Computed values

According to r2SCAN meta-GGA, Hg2Tl4ClF3 (space group C222) has an average ε∞ of 4.813 and a n∞ (orientational average) of 2.194.
According to HSE06 hybrid DFT, In4NSbAs2 (space group Pm) has a calculated electronic band gap of 0.00 eV.
According to r2SCAN meta-GGA, Mo2VC (space group P63/mmc) has an atomic volume of 13.2 A^3/atom.
According to PET-OMAD-S (machine-learned potential), WRu (space group P4/nmm) has a formation energy of 0.12 eV per atom.
At the DFT (PBEsol) level, Hf₂CAl (space group R3m) shows a bulk elastic modulus of 142 GPa.
According to DFT (PBEsol), ordered Ti₁.₅Zr₁.₅Au (space group R32) has a bulk elastic modulus of 138 GPa.
At the revTPSS level, AcScTeO₆ (space group P312) (+2% axial strain along [0001] at fixed cross-section) shows an E_strained − E_unstrained of 2.189 meV atom⁻¹ and a tension-positive uniaxial stress of 2.896 GPa.
At the PBEsol+D3(BJ) level, Au₂HgSiS₂Se₂ (space group C2) (remark: doubtful) shows a hole eff. mass (directional harmonic avg.) of 1.138 m_0.
According to DD-RSH-CAM+SOC, Rb3NaI8 (space group Cm) has a calculated electronic band gap of 2.22 eV.
According to PET-OMAD-S (machine-learned potential), ScAu₄Zn₃ (space group P4/mmm) has a lowest zone-center optical phonon frequency (negative if imaginary) of 28.68 1/cm.
According to MACE-MPA-0+D3(BJ) (machine-learned potential), InGa4As2Sb3 (space group Imm2) (+2% biaxial strain in the (001) plane) has an E_strained − E_unstrained of 4.032 meV atom⁻¹ and a mean in-plane stress σ∥ (positive = tensile) of 1.151 GPa.
At the HSE06 hybrid DFT level, FeAu₃ (space group Pmmn) (in the unit cell of TaAu₃) shows a magnetic moment of 0.89 μB per atom. In the lab, unstrained FeAu3 (alloy, Fm-3m) shows a saturation moment per atom of 0.725 μB.
At the r2SCAN+D3(BJ) level, kesterite CZTSe (under uniaxial strain of -3% in the [001] direction) shows an E_strained − E_unstrained of 2.822 meV atom⁻¹ and a tension-positive uniaxial stress of -1.278 GPa.
At the r2SCAN meta-GGA level, SrCaPt₂Ga (space group Imm2) (-1.5% biaxial strain parallel to (010)) shows a lowest zone-center optical phonon frequency (negative if imaginary) of 87.67 1/cm.
At the MACE-MPA-0 (machine-learned potential) level, ordered Hf₀.₅Zr₀.₅TaGe (space group I4mm) shows a formation energy of -0.59 eV per atom.
At the PET-OMAD-S (machine-learned potential) level, Li3Cu (space group Pmm2) shows a lowest zone-center optical phonon frequency (negative if imaginary) of 26.38 1/cm.
According to DFT (PBEsol), CaZnW2O8 (space group I-4) (remark: doubtful) has a hole eff. mass (directional harmonic avg.) of 1.984 m_0.
According to PET-OMat-S (machine-learned potential), WTiC₂ (space group P31m) (remark: without LO-TO splitting) has a maximum zone-center phonon frequency (no LO-TO splitting) of 770 1/cm.
According to DD-r2SCANH, r-BS (space group R-3m) has a calculated minimum direct band gap of 4.482 eV.
At the TM level, VIr2Zn (space group P4/mmm) (at 8 GPa) shows a density of states within about 0.2 eV of the Fermi energy of 0.730 states/eV per atom and an average vF of 5.086 10⁵ m/s.
At the WC level, ordered Mg₀.₇₅Cd₀.₂₅O (space group P-43m) (remark: without LO-TO splitting) shows a maximum zone-center phonon frequency (no LO-TO splitting) of 519 1/cm.
At the r2SCAN meta-GGA level, V₂Al₅Zn (space group Cmmm) (remark: doubtful: the cell and its end members may not have kept one structure) shows an E_mix (ref. VAl₃ and VZn₃, both I4/mmm) of 3.825 meV atom⁻¹.
According to DFT (PBEsol), β-beryllium oxide (under uniaxial strain of +1.5% in the [100] direction) has an E_strained − E_unstrained of 1.325 meV atom⁻¹ and a tension-positive uniaxial stress of 4.006 GPa.
According to PET-OMat-S (machine-learned potential), ordered SrRu₂Si₁.₅Ge₀.₅ (space group Amm2) has a bulk elastic modulus of 72 GPa.